Ag1 K3 O2 Rb2 Te1 (Pmm2, no. 25)
functional: GGA-PBEsol
polycrystalline transverse sound velocity: 1.778 km s⁻¹
Debye temperature Θ$_D$ from the average sound velocity: 188.6 K

ordered Hf$_{0.5}$Zr$_{0.5}$Se$_{1.5}$Te$_{0.5}$ (P3m1, no. 156)
functional: optPBE-vdW
density of states within about 0.2 eV of the Fermi energy: 0.187 states/eV per atom

As1 In3 N2 (P6$_3$mc, no. 186)
functional: GGA-PBEsol
mean atomic volume: 19.1 Å³ per atom

TaNbSi (Fmmm)
functional: vdW-DF3-opt1
mean atomic volume: 16.0 Å³ per atom

Br3 O1 W1 (C2/m, no. 12), +1% uniaxial strain along [100]
functional: r2SCAN+rVV10
lowest q = 0 optical phonon frequency ν$_{opt}$ (minus sign if imaginary): 33.24 cm^-1

hexagonal BN, at 8 GPa
functional: rev-vdW-DF2
mean atomic volume: 7.8 Å³ per atom
experimental value: BN (P63/mmc) at ambient pressure: volume = 9.04 Å³/atom (diffraction)

B1 F4 H3 O1 (P-1, no. 2), at 6 GPa
functional: v2-sregTM
calculated electronic band gap: 8.56 eV

Hf1 Pt1 Se6 Zr1 (P3m1, no. 156), +0.5% biaxial strain in the (0001) plane
functional: r2SCAN+rVV10
strain perpendicular to the (0001) plane: -0.364 %

Ga1 Nb1 O4 (Cmcm, no. 63)
functional: vdW-DF-C09
remark: doubtful: it includes the strain energy of another functional's geometry
E$_f$: -2.40 eV atom⁻¹

Al3 Ga2 P3 Se3 (Pmm2, no. 25)
functional: optB88-vdW
calculated electronic band gap: 1.15 eV

Ca1 Cl1 Se1 Tl1 (R3m, no. 160)
functional: DSH
calculated electronic band gap: 3.79 eV

La1 Pb1 Pd1 (P6$_3$mc, no. 186)
functional: r²SCAN
E$_f$: -0.80 eV atom⁻¹

MoSi2-type Au$_2$Al, -0.5% biaxial strain in the (001) plane
functional: SOGGA
calculated electronic band gap: 0.00 eV
experimental value: unstrained Au2Al (phase not stated): band gap = 0 eV (metallic, no gap)

Mo1 S4 Sn1 (Cm, no. 8)
functional: r2SCAN+rVV10+SOC
density of states within about 0.2 eV of the Fermi energy: 0.294 states/eV per atom

Cu1 Pd3 Sn2 (P4/mmm, no. 123)
functional: LDA
density of states within about 0.2 eV of the Fermi energy: 0.443 states/eV per atom

Eu4 Pd1 Pt1 (C2/m, no. 12)
functional: GGA-PBEsol
bulk elastic modulus: 22 GPa

Br1 C3 N1 (P2$_1$/m, no. 11), at 2 GPa
functional: LDA
mean atomic volume: 14.9 Å³ per atom

RbYS2 (P63/mmc), +1.5% biaxial strain in the (10-10) plane
functional: HSE
lattice parameter c: 15.54 Å
density ρ: 3.547 g/cm3
average distance from each atom to its closest neighbor: 2.911 Å
minimum first-shell distance around S: 2.762 Å
distance from sulfur to the furthest atom in its first coordination sphere: 2.785 Å
strain perpendicular to the (10-10) plane: -0.837 %

Al6 Fe2 Mn3 Ni1 (Cmmm, no. 65)
functional: LDA
density of states within about 0.4 eV of the Fermi energy: 0.662 states/eV per atom
spin polarisation near the Fermi level: -30.47 %
largest atomic spin magnetic moment: 2.189 μ_B

Cs2KLa3TeSe5 (Cm)
functional: r²SCAN
remark: doubtful
conduction-band effective mass: 0.64 mₑ

Ca2 S1 Se2 Sr1 (Immm, no. 71), -3.6% biaxial strain in the (001) plane, other dimensions held
functional: r²SCAN
lowest q = 0 optical phonon frequency ν$_{opt}$ (minus sign if imaginary): 117.4 cm^-1
average electronic part of the relative permittivity: 4.984
orientationally averaged refractive index in the long-wavelength limit: 2.232

Ti4AuSnC2 (P-6m2), on the lattice of V4AuSnC2
functional: r²SCAN
density of states within about 0.2 eV of the Fermi energy: 0.585 states/eV per atom

Ga2 N4 Sn1 Zn1 (I-42m, no. 121), on the lattice of ZnGa2GeN4
functional: HSE
calculated electronic band gap: 2.42 eV

CuSn (P6/mmm)
functional: r2SCAN+SOC
density of states within about 0.2 eV of the Fermi energy: 0.390 states/eV per atom

C1 Si3 Ti4 (Pm-3m, no. 221)
functional: PET-MAD-S 1.6 (machine-learned potential)
remark: doubtful: the cell and its end members may not have kept one structure
ΔH$_{mix}$ relative to TiC (Fm-3m) and TiSi (Fm-3m): 291.8 meV atom⁻¹

YZrSn (P4/nmm), on the lattice of YZrBi
functional: r²SCAN
remark: without LO-TO splitting
highest phonon wavenumber at q = 0 (without LO–TO splitting): 216 cm^-1

Ag2 Mg1 S4 Sn1 (I-4, no. 82)
functional: BEEF-vdW
mean atomic volume: 25.0 Å³ per atom

Mo1 Ni2 (P6/mmm, no. 191)
functional: RPA@r2SCAN
E$_f$: -0.01 eV atom⁻¹

In1 Ir2 Ti1 (I4/mmm, no. 139), on the lattice of HfIr2In
functional: r²SCAN
electron-phonon resistivity at 300 K: 18.0 μΩ·cm

Au1 Rh1 Ti1 (C2/c, no. 15), on the lattice of TiRhCu
functional: r2SCAN+SOC
density of states within about 0.2 eV of the Fermi energy: 0.407 states/eV per atom

Li2SnGeS4 (Cm)
functional: BEEF-vdW
remark: doubtful
hole eff. mass (directional harmonic avg.): 0.755 mₑ

Al1 Cu1 Zn2 (Pmm2, no. 25)
functional: PET-OMAD-S (machine-learned potential)
remark: without LO-TO splitting
highest phonon wavenumber at q = 0 (without LO–TO splitting): 290 cm^-1